ZrGeO4 in I41/a
functional: DFT-r2SCAN
volume: 10.5 Å³/atom
experimental value: volume 10.41 Å³/atom (diffraction)